Task: estimate the SevenNet-0 (machine-learned potential) result for Ti3SrBa2O9 (P-3m1).
Answer: isotropic shear modulus μ (Hill approximation) 97.84 GPa, E_Hill 244.2 GPa, highest Gamma-point phonon wavenumber of the calculated cell 730.8 cm-1, polycrystalline Poisson's ratio ν (Hill average) 0.248, aggregate compressional wave velocity VP 7.223 km s⁻¹ and aggregate shear-wave velocity VS 4.181 km s⁻¹

Task: estimate the PET-OMAD-S (machine-learned potential) result for WVN2 (Imm2).
Answer: isotropic shear modulus μ (Hill approximation) 196.6 GPa, E_Hill 495.9 GPa, polycrystalline Poisson's ratio ν (Hill average) 0.261, aggregate compressional wave velocity VP 7.187 km s⁻¹, aggregate shear-wave velocity VS 4.086 km s⁻¹ and θD from elastic constants 643.8 K

Q: What does rigid-ion Morse (force field) give for SnZr2SiO8 (P-1)?
A: The isotropic shear modulus μ (Hill approximation) is 118.9 GPa, the E_Hill is 308.1 GPa and the highest Gamma-point phonon wavenumber of the calculated cell is 953.0 cm-1.

Q: What does PET-OMAD-S (machine-learned potential) give for MoWNbSi6 (Fmm2)?
A: The isotropic shear modulus μ (Hill approximation) is 144.6 GPa, the E_Hill is 346.4 GPa, the polycrystalline Poisson's ratio ν (Hill average) is 0.198, the aggregate compressional wave velocity VP is 7.250 km s⁻¹, the aggregate shear-wave velocity VS is 4.450 km s⁻¹ and the θD from elastic constants is 611.5 K.

Task: estimate the PET-OMAD-S (machine-learned potential) result for AlGa2In2As5 (R3m).
Answer: isotropic shear modulus μ (Hill approximation) 30.19 GPa, E_Hill 77.37 GPa, elastic constant C11 104.9 GPa, elastic constant C12 38.94 GPa, elastic constant C13 31.63 GPa and elastic constant C33 116.9 GPa

Task: estimate the Stillinger-Weber (force field) result for ZnHgS2 (P3m1).
Answer: isotropic shear modulus μ (Hill approximation) 28.08 GPa, E_Hill 76.04 GPa, elastic constant C11 130.3 GPa, elastic constant C12 67.36 GPa, elastic constant C13 63.89 GPa and elastic constant C33 130.0 GPa

Task: estimate the EAM (force field) result for FeTa (Pm-3m).
Answer: isotropic shear modulus μ (Hill approximation) 48.84 GPa, E_Hill 134.1 GPa, mixing enthalpy (reference states: Ta and Fe, both in space group Im-3m) -425.7 meV atom⁻¹, polycrystalline Poisson's ratio ν (Hill average) 0.373, aggregate compressional wave velocity VP 4.122 km s⁻¹ and aggregate shear-wave velocity VS 1.855 km s⁻¹
In experiments on Ta0.5Fe0.5 (alloy, R-3m), the Young's modulus is 271 GPa (nanoindentation).

Task: estimate the PET-OMAD-S (machine-learned potential) result for TaTiVC3 (I4mm).
Answer: isotropic shear modulus μ (Hill approximation) 174.6 GPa, E_Hill 433.4 GPa, elastic constant C11 509.0 GPa, elastic constant C12 213.0 GPa, elastic constant C13 113.0 GPa and elastic constant C33 614.7 GPa

Task: estimate the r2SCAN meta-GGA result for ZnMgO2 (P-4m2).
Answer: isotropic shear modulus μ (Hill approximation) 45.89 GPa, E_Hill 123.8 GPa and alloy formation enthalpy from the F-43m parent compounds ZnO and MgO -10.90 meV atom⁻¹

Q: What does MACE-MPA-0 (machine-learned potential) give for YLuO3 (C2/m)?
A: The isotropic shear modulus μ (Hill approximation) is 50.66 GPa, the E_Hill is 136.9 GPa, the highest Gamma-point phonon wavenumber of the calculated cell is 579.7 cm-1, the alloy formation enthalpy from the P-3m1 parent compounds Y2O3 and Lu2O3 is 6.289 meV atom⁻¹, the polycrystalline Poisson's ratio ν (Hill average) is 0.351 and the aggregate compressional wave velocity VP is 5.323 km s⁻¹.

Task: estimate the PET-MAD-S 1.6 (machine-learned potential) result for Zr2HfCN2 (Immm).
Answer: isotropic shear modulus μ (Hill approximation) 152.4 GPa and E_Hill 366.4 GPa

Task: estimate the PET-OMAD-S (machine-learned potential) result for Ga6As5Sb (R3).
Answer: isotropic shear modulus μ (Hill approximation) 35.32 GPa, E_Hill 88.47 GPa, elastic constant C11 110.5 GPa, elastic constant C12 40.83 GPa, elastic constant C13 25.11 GPa and elastic constant C33 132.9 GPa

Task: estimate the PET-OMat-S (machine-learned potential) result for Ge7C (P-43m).
Answer: isotropic shear modulus μ (Hill approximation) 42.07 GPa, E_Hill 105.2 GPa, highest Gamma-point phonon wavenumber of the calculated cell 493.9 cm-1, mixing enthalpy (reference states: Ge and C, both in space group Fd-3m) 293.9 meV atom⁻¹, polycrystalline Poisson's ratio ν (Hill average) 0.250 and HV (empirical estimate) 6.353 GPa

Task: estimate the PET-OMat-S (machine-learned potential) result for Sc7YN8 (C2/m).
Answer: isotropic shear modulus μ (Hill approximation) 143.7 GPa and E_Hill 343.3 GPa

Task: estimate the SevenNet-0 (machine-learned potential) result for zinc-blende BP (F-43m).
Answer: isotropic shear modulus μ (Hill approximation) 69.33 GPa, E_Hill 184.9 GPa, elastic constant C11 248.4 GPa, elastic constant C12 153.0 GPa, elastic constant C44 89.09 GPa and polycrystalline Poisson's ratio ν (Hill average) 0.333
Experiment gives it a shear modulus of 157 GPa (polycrystal, derived from nanoindentation modulus and X-ray bulk modulus), a Young's modulus of 324 GPa, a C11 of 315 GPa (zincblende), a C12 of 100 GPa (zincblende, 298 K, Brillouin scattering), a C44 of 160 GPa (zincblende, 298 K, Brillouin scattering) and a Poisson's ratio of 0.19.

Q: What does PET-MAD-S 1.6 (machine-learned potential) give for Pd2GeSi (P21)?
A: The isotropic shear modulus μ (Hill approximation) is 19.68 GPa, the E_Hill is 54.18 GPa, the polycrystalline Poisson's ratio ν (Hill average) is 0.377, the aggregate compressional wave velocity VP is 3.417 km s⁻¹, the aggregate shear-wave velocity VS is 1.519 km s⁻¹ and the θD from elastic constants is 205.7 K.